Calculated properties

| crystal | symmetry | case | functional | remark | result | observed |
|---|---|---|---|---|---|---|
| tin silicide Sn3Si5 | R3m | - | BLYP | - | N(E) within ~0.2 eV of E_F 0.035 states/eV per atom | - |
| BaCa intermetallic | P-3m1 | - | HSE06 | doubtful | average Fermi velocity 2.978 10⁵ m/s | - |
| gallium nitride GaN | - | +3% biaxial strain in the (10-10) plane | PET-MAD-S 1.6 (machine-learned potential) | - | atomic volume 11.9 A^3/atom | unstrained GaN (P63mc): volume 11.52 Å³/atom (diffraction) |
| Cd2Ca3Se4Te | Cm | - | r2SCAN | - | ΔH_f -1.56 eV per atom | - |
| Ti2ZnN | P63/mmc | -1.2% uniaxial strain along [1-100] | r²SCAN+rVV10 | - | N(E) within ~0.2 eV of E_F 0.518 states/eV per atom; strain-induced change in total energy 1.809 meV/atom; σ_uniaxial (tensile > 0) -3.441 GPa | - |
| RuAl7 intermetallic | P4/mmm | - | r2SCAN | - | N(E) within ~0.2 eV of E_F 0.380 states/eV per atom | - |
| CoNi3Pt2 | P3m1 | - | PBEsol+DMFT | - | largest screened d-shell local moment in the paramagnetic phase 1.405 μ_B; maximum short-time (τ = 0) d-shell moment 1.835 μ_B; ratio of the quasiparticle effective mass to the band mass 2.742 | - |
| Zr2S3Te | Pm | - | r²SCAN+D3(BJ) | - | ΔH_f -1.66 eV per atom | - |
| lutetium scandium germanide LuScGe2 | Amm2 | - | PBEsol | - | ΔH_f -0.88 eV per atom | - |
| BaNb2O6 | C2/m | -0.8% uniaxial strain along [001] | PBEsol | - | atomic volume 15.4 A^3/atom | unstrained BaNb2O6 (P21/c): volume 13.86 Å³/atom (diffraction) |
| strontium gold copper silicide SrAuCuSi2 | I-4m2 | - | HSE06 | - | N(E) within ~0.2 eV of E_F 0.264 states/eV per atom; Voigt–Reuss–Hill shear modulus 52.52 GPa; Hill-averaged Young's modulus 132.0 GPa; C11 159.9 GPa; C12 31.16 GPa; C13 68.76 GPa | - |
| In2GeF4 | I4/mmm | - | LDA | - | C13 27.10 GPa; C33 53.76 GPa; C44 21.40 GPa; polycrystalline Poisson's ratio ν (Hill average) 0.299; longitudinal sound speed in the polycrystalline material 3.584 km/s; polycrystalline transverse sound velocity 1.918 km/s | - |
| ZnMoSe4 | P2/c | - | OFR2 | - | atomic volume 21.8 A^3/atom | - |
| rutile-type CrO2 | - | - | r2SCAN | not the ground state | net magnetization 0.00 μB/atom | saturation moment per atom 0.667 μB (tetragonal, low temperature) |
| cesium magnesium hydride Cs2MgH4 | I4/mmm | +1.6% uniaxial strain along [100], other dimensions held | SevenNet-l3i5+D3(BJ) (machine-learned potential) | - | strain-induced change in total energy 0.667 meV/atom; σ_uniaxial (tensile > 0) 0.699 GPa | - |
| MgPd5Se | P4/mmm | - | PBEsol | - | bulk modulus B_0 152 GPa | - |
| LiBaScP2 | I-4m2 | - | MACE-MPA-0 (machine-learned potential) | - | atomic volume 23.5 A^3/atom | - |
| Pt3Rh intermetallic | Pm-3m | at 2 GPa | vdW-DF-C09 | - | N(E) within ~0.2 eV of E_F 1.801 states/eV per atom | - |
| Al2GaInP2Sb2 | P2 | -1.2% biaxial strain in the (001) plane | PBEsol | - | strain-induced change in total energy 2.164 meV/atom; average in-plane stress (σ_xx + σ_yy)/2 (tensile > 0) -1.144 GPa | - |
| CdZn3Sn2O8 | R-3m | - | PBEsol | doubtful: two programs disagree under PBEsol | mean κ_lat (T = 300 K) 5.767 W/(m·K); in-plane (⊥ c) lattice thermal conductivity at 300 K 5.830 W/(m·K); κ_L,c(300 K) 5.640 W/(m·K); directionally averaged lattice thermal conductivity at 300 K without isotope scattering 5.824 W/(m·K) | - |
| Al3InP3As | P3m1 | - | LDA | - | ΔH_f -0.47 eV per atom | - |
| SnMg2SiN4 | I-42m | at 2 GPa | PBEsol | without LO-TO splitting | highest Γ-point phonon frequency 785 cm⁻¹ | - |
| Sc4RhPd3 intermetallic | P4/mmm | - | MACE-MPA-0 (machine-learned potential) | - | bulk modulus B_0 108 GPa | - |
| YIr2Al3 intermetallic | P6/mmm | - | MACE-MPA-0 (machine-learned potential) | - | bulk modulus B_0 131 GPa | - |
| magnesium zinc selenide MgZn4Se5 | R3m | - | PBEsol | - | low-frequency dielectric constant 9.7 | - |
| Al2In2PAsSb2 | Cm | -0.5% uniaxial strain along [100] | r2SCAN | without LO-TO splitting | highest Γ-point phonon frequency 355 cm⁻¹ | - |
| Sc2Y2Se3S | Pm | -3% biaxial strain in the (001) plane | r2SCAN | - | a 6.474 Å; unit-cell parameter b 3.724 Å; c-axis length 7.239 Å; density ρ 5.352 g/cc; avg. NN distance r_NN 2.659 Å; shortest bond length from Y to its first coordination sphere 2.735 Å | - |
| lithium yttrium antimonide Li3YSb2 | P-3m1 | - | PET-OMAD-S (machine-learned potential) | - | atomic volume 20.6 A^3/atom | - |
| MgScYAl intermetallic | F-43m | - | PET-OMAD-S (machine-learned potential) | - | bulk modulus B_0 55 GPa | - |
| lead zinc telluride PbZnTe2 | P-4m2 | on the lattice of HgZnTe2 | HSE06 | - | avg. NN distance r_NN 2.713 Å; average Pb-site bond length (4 nearest neighbors) 2.962 Å | - |
| titanium manganese germanide Ti7MnGe4 | C2/m | -0.8% biaxial strain in the (001) plane | r2SCAN | - | atomic volume 15.3 A^3/atom | - |
| indium aluminum sulfide In3AlS6 | Cm | - | HSE06+D3(BJ) | - | atomic volume 21.5 A^3/atom | - |